Simulation summary

TaCo₆Ti₅ (space group Cmmm, #65) was studied in LDA (remark: doubtful), where its net magnetization equals 0.0 μ_B/atom.

RhCo3P (space group Pm-3m) was studied in PET-OMat-S (machine-learned potential) (remark: without LO-TO splitting), where its highest-frequency Γ mode without LO–TO splitting equals 562 cm⁻¹.

Within LDA, Mn₃Co₄Pt₃ (space group P3m1, #156) (remark: doubtful: it includes the strain energy of another functional's geometry) is found to have an E_form of 0.1 eV atom⁻¹.

Ba6Ni5O15 (space group R32) was studied in r²SCAN, where its lattice parameter along the a axis equals 9.930 angstrom, its unit-cell parameter c equals 12.74 angstrom, its ρ equals 6.218 g/cm3, its mean distance to the closest neighbouring atom equals 2.036 angstrom and its distance from Ba to its farthest first-shell neighbor equals 3.031 angstrom. Experiment gives it a = 9.889, c = 12.867 Å.

Sc₂NiGa₂ (space group Amm2, #38) was studied in GGA-PBEsol, where its mean atomic volume equals 17 Å³/atom.

Within r²SCAN, Rh₅Al₃ (space group Cmmm, #65) is found to have an E_form of -0.8 eV atom⁻¹.

Within TM, HfVS3Te (space group P3m1) (+1.5% biaxial strain in the (0001) plane) is found to have a net magnetization of 0.2 μ_B/atom.

GdAg₂In (space group P4/mmm, #123) (P4/mmm ordered phase, 33% dissimilar pairs) was studied in HISS (remark: doubtful: it includes the strain energy of another functional's geometry), where its ΔE vs. Fm-3m order equals 220.6 meV/atom.

Zr3Ga3Al2 (space group Pmmm) was studied in PET-OMat-S (machine-learned potential), where its mean atomic volume equals 18 Å³/atom.

Pt₃C (space group P6₃22, #182) was studied in PET-OMat-S (machine-learned potential), where its incompressibility equals 234 GPa.

Within OFR2, LaIrSi (space group P213) is found to have a mean atomic volume of 22 Å³/atom. When it is measured, the volume is 21.47 Å³/atom (diffraction).

Within r²SCAN, InF3 (space group R-3c) (-3% biaxial strain in the (0001) plane, other dimensions held) (remark: doubtful: the pseudopotential, basis or grid may have caused an error) is found to have an E_strained − E_unstrained of 6.232 meV/atom and an average of the two in-plane principal stresses (tension taken as positive) of -1.731 GPa.

Within HSE, KBe4As2P (space group C2/m) is found to have a K-site bond length averaged over the 18 nearest neighbours of 3.576 angstrom.

Sc₄AsSe₄ (space group C2/m, #12) (in the unit cell of Sc₄AsTe₄) was studied in r²SCAN, where its mean distance to the closest neighbouring atom equals 2.769 angstrom and its average distance from the Se site to the atoms in its nearest-neighbour shell equals 2.846 angstrom.

Within r²SCAN, InGa₃BP₅ (space group R3m, #160) (-1.5% (11-20) biaxial strain) is found to have an E_strained − E_unstrained of 5.562 meV/atom and an average of the two in-plane principal stresses (tension taken as positive) of -3.027 GPa.

alpha-Mg2V2O7 (space group P21/c) (-3% uniaxial strain along [010]) was studied in r²SCAN, where its lowest optical phonon frequency at Γ (imaginary shown as negative) equals 113.7 cm⁻¹.